Simulation summary

Compound & Space group & experiment & Theory & Volume [Å³ per atom] \\
\hline
Y7B3 & P63mc & - & DFT-r2SCAN & 23.6 \\
tetragonal Cr₄NbW₂O₁₄ & P4₂nm, tetragonal & - & r2SCAN+U & 10.6 \\
orthorhombic Er₄Mn₃Rh₁₃B₄ & Amm2, orthorhombic & - & DFT-r2SCAN & 14.9 \\
monoclinic RaRhCuH₆ & P2₁/c, monoclinic & - & r2SCAN+rVV10 & 10.9 \\
monoclinic Cu₂ZnAs₂ & P2₁/c, monoclinic & - & r2SCAN+rVV10 & 17.1 \\
Ga2SiS5 & Imm2 & - & r2SCAN+rVV10 & 21.1 \\
monoclinic BaLaMnF₇ & P2₁/c, monoclinic & - & r2SCAN+U & 14.6 \\
tetragonal WFe₆Si & P4/mmm, tetragonal & - & DFT-r2SCAN & 11.7 \\
hexagonal V₂Au₃P₃ & P6̄m2, hexagonal & - & r2SCAN+rVV10 & 15.5 \\
monoclinic zirconium(IV) oxynitrate & Pc, monoclinic & - & r2SCAN+rVV10 & 14.1 \\
wurtzite indium monobismuthide & - & InBi (P4/nmm): volume 29.88 Å³/atom (diffraction) & DFT-r2SCAN & 38.6 \\
MnScTiO5 & Cc & - & r2SCAN+U & 11.1 \\
tetragonal AgBi₂GaO₅ & P4/nmm, tetragonal & - & r2SCAN+rVV10 & 14.6 \\
rhombohedral Ir₄Si₃ & R3̄m, rhombohedral & - & DFT-r2SCAN & 14.2 \\
trigonal Sb₄As₂Te₃ & P3m1, trigonal & - & r2SCAN+rVV10 & 28.9 \\
orthorhombic zirconium digermanide & Cmcm, orthorhombic & volume 17.78 Å³/atom (diffraction) & DFT-r2SCAN & 18.3 \\
cubic Sc₆Ga₂BC & Fm3̄m, cubic & - & DFT-PBEsol & 18.2 \\
monoclinic Co₃B₂ & P2₁/c, monoclinic & - & DFT-r2SCAN & 8.3 \\
chalcopyrite CdGeP2 & I-42d & volume 22.15 Å³/atom (diffraction) & DFT-r2SCAN & 22.4 \\
monoclinic Ga₂MoO₆ & C2, monoclinic & - & DFT-r2SCAN & 10.8 \\
CrWO4 & C2/m & - & DFT-HSE06 & 10.4 \\
trigonal Sc₂Si₂N₄Se & P3̄, trigonal & - & r2SCAN+rVV10 & 13.5 \\
trigonal BiIn₃Te₆ & P3m1, trigonal & - & r2SCAN+rVV10 & 34.4 \\
monoclinic Cd₇CoCr₂₂S₄₀ & Cm, monoclinic & - & DFT-r2SCAN & 18.9 \\